crystal & space group & functional & result & expt. \\
\hline
AgSnSbSe$_{3}$ & P3m1 & DFT-HSE06 & calculated direct band gap 0.29 eV & - \\
BPH$_{6}$ & Pmn2$_{1}$ & DFT-HSE06 & calculated direct band gap 7.52 eV & - \\
HXeF & R3m & DFT-HSE06 & calculated direct band gap 5.84 eV; calculated fundamental gap including spin–orbit effects 5.27 eV & - \\
K$_{2}$ThCl$_{6}$ & Pbcn & DFT-HSE06 & calculated direct band gap 5.33 eV & - \\
BeZnP4 & P212121 & r2SCANh & calculated direct band gap 2.10 eV; ρ$_{calc}$ 3.05 g cm⁻³; energy relative to the most stable decomposition products 32 meV per atom & - \\
low cristobalite (SiO$_{2}$) & - & DFT-HSE06 & calculated direct band gap 7.51 eV & SiO2 (P42/mnm): optical gap = 8.75 eV (single crystal, 290 K, optical absorption threshold) \\
ZrBr$_{2}$ & R$\bar{3}$m & DFT-HSE06 & calculated direct band gap 1.84 eV & - \\
ZnSnP$_{2}$ & P$\bar{4}$m2 & DFT-r2SCAN & calculated direct band gap 0.93 eV & ZnSnP2 (I-42d): band gap = 1.66 eV \\
CoSbS & P2$_{1}$3 & DFT-HSE06 & calculated direct band gap 1.58 eV & CoSbS (pararammelsbergite type, Pbca): band gap = 0.5 eV (thermal gap, from data above 600 K, resistivity vs temperature) \\
perovskite CdSnO$_{3}$ & - & DFT-HSE06 & calculated direct band gap 2.57 eV & band gap = 3.0 eV (powder) \\
In$_{2}$P$_{3}$N$_{7}$ & P$\bar{4}$2$_{1}$m & DFT-HSE06 & calculated direct band gap 3.43 eV; calculated fundamental gap including spin–orbit effects 2.92 eV & - \\
Ga$_{4}$N$_{3}$ & C2/m & DFT-HSE06 & calculated direct band gap 1.84 eV; ρ$_{calc}$ 6.33 g cm⁻³; energy relative to the most stable decomposition products 392 meV per atom & - \\
RaZrS3 & Pnma & DFT-HSE06 & calculated direct band gap 1.61 eV & - \\
InSiSe$_{3}$ & R$\bar{3}$ & DFT-HSE06 & calculated direct band gap 2.11 eV & - \\
zinc blende MgSe & - & DFT-HSE06 & calculated direct band gap 3.67 eV & band gap = 4.05 eV (zinc blende, 300 K) \\
KSrTiTaO$_{6}$ & Cm & DFT-HSE06 & calculated direct band gap 3.83 eV; calculated fundamental gap including spin–orbit effects 3.16 eV & - \\
TlBiSe$_{2}$ & R$\bar{3}$m & HSEsol & calculated direct band gap 0.39 eV; ρ$_{calc}$ 8.19 g cm⁻³; energy relative to the most stable decomposition products -47 meV per atom & - \\
MgTiN$_{2}$ & I$\bar{4}$2d & DFT-HSE06 & calculated direct band gap 3.82 eV & - \\
TlBiO$_{2}$ & Pm & DFT-HSE06 & calculated direct band gap 1.73 eV & - \\
CuSbTe$_{2}$ & Cmc2$_{1}$ & DFT-HSE06 & calculated direct band gap 0.92 eV & - \\
Ge$_{2}$As$_{2}$S$_{7}$ & Pna2$_{1}$ & DFT-HSE06 & calculated direct band gap 3.34 eV & - \\
SbO$_{2}$ & Pna2$_{1}$ & DFT-HSE06 & calculated direct band gap 3.32 eV & band gap = 3.26 eV (powder, UV-vis absorption at room temperature) \\
CdTe$_{2}$ & Pa$\bar{3}$ & DFT-r2SCAN & calculated direct band gap 0.91 eV & - \\
Cs$_{2}$MgH$_{2}$F$_{2}$ & I4/mmm & DFT-HSE06 & calculated direct band gap 4.82 eV; ρ$_{calc}$ 4.08 g cm⁻³; energy relative to the most stable decomposition products 31 meV per atom & - \\